Simulation summary

When Ti3Co2Al3 [P-62m] is calculated with HSE06, the C33 is 288.1 GPa, the C44 is 100.6 GPa, the Voigt-Reuss-Hill Poisson ratio ν_VRH is 0.245, the longitudinal sound velocity vl (polycrystalline) is 7.508 km/s, the transverse wave speed cT in a polycrystalline solid is 4.364 km/s and the θD from elastic constants is 593.4 K.

We ran r2SCAN+D3(BJ) on CO2 [P42/mnm] (at 1.5 GPa) and found that its C33 is 28.80 GPa, its C44 is 13.44 GPa and its Voigt-Reuss-Hill Poisson ratio ν_VRH is 0.327. When CO2 (Pa-3) at ambient pressure is measured, the Poisson's ratio is 0.26 (80 K).

When Nb2Ir2GaBi [I-42d] (using the Nb2Co2GaBi cell parameters) is calculated with HSE06, the C33 is 455.4 GPa, the C44 is 102.5 GPa, the Voigt-Reuss-Hill Poisson ratio ν_VRH is 0.375, the longitudinal sound velocity vl (polycrystalline) is 5.778 km/s, the transverse wave speed cT in a polycrystalline solid is 2.586 km/s and the θD from elastic constants is 340.2 K.

We ran HSE06 on Ta4VMn5 [P4/mmm] and found that its C33 is 532.9 GPa, its C44 is 123.4 GPa, its Voigt-Reuss-Hill Poisson ratio ν_VRH is 0.250, its longitudinal sound velocity vl (polycrystalline) is 5.995 km/s, its transverse wave speed cT in a polycrystalline solid is 3.461 km/s and its θD from elastic constants is 478.9 K.